DFT results

In experiments on Ti2Cd (I4/mmm), the volume is 18.36 Å³/atom (diffraction). Within DFT (PBEsol), Ti2Cd (space group Fmmm) is found to have an average volume per atom of 17.6 Å3/atom.
C2H6Zn (space group P2_1/c) (at 1 GPa) was studied in rVV10, where its calculated energy band gap equals 4.06 eV.
Within LMBJ, MgHg2Se2Te (space group Cm) (remark: doubtful) is found to have a hole conductivity effective mass (directional harmonic mean) of 0.266 m₀.
Within PET-OMAD-S (machine-learned potential), ZrNb2Al (space group P4/mmm) is found to have a Hill shear modulus of 50.47 GPa, a Young's modulus (Voigt–Reuss–Hill average) of 132.5 GPa, a stiffness matrix element C11 of 165.8 GPa, a stiffness matrix element C12 of 121.9 GPa, a stiffness matrix element C13 of 65.49 GPa and a stiffness matrix element C33 of 221.4 GPa.
Within DFT (r2SCAN), GdIr2Ga2 (space group I4/mmm) (+1% uniaxial strain along [001]) is found to have an average DOS within approximately ±0.2 eV of the Fermi level of 0.461 states/eV per atom, a spin polarisation near the Fermi level of -11.39 %, a maximum local spin moment of 7.156 μ_B, an E_strain of 0.860 meV atom⁻¹ and a uniaxial stress (tension positive) of 1.472 GPa.
Ti4Ru3Cu (space group Pmmm) was studied in DFT (PBEsol), where its θ_D^el equals 415.5 K.
half-Heusler HfPtGe was studied in DFT (PBEsol), where its stiffness matrix element C44 equals 83.68 GPa, its Poisson's ratio (Hill) equals 0.324, its v_L (polycrystal) equals 4.419 km/s, its isotropic aggregate V_S equals 2.254 km/s and its θ_D^el equals 282.2 K.
Nb8Cu3Ag (space group I4mm) was studied in DFT (PBEsol), where its bulk modulus equals 178 GPa.
Within hybrid DFT (HSE06), LaCaSi4 (space group I-4m2) is found to have an average DOS within approximately ±0.2 eV of the Fermi level of 0.258 states/eV per atom.
Within HISS, Ga4AlNSb4 (space group R3m) is found to have an average volume per atom of 25.0 Å3/atom.
Within DFT (r2SCAN), Pt5Zn (space group P4/mmm) is found to have an out-of-plane (c-axis) ρλ product of 10.69 10⁻¹⁶ Ω m².
Ag3PSe4 (space group P-43m) was studied in WC, where its formation energy from the elements equals -0.01 eV/atom.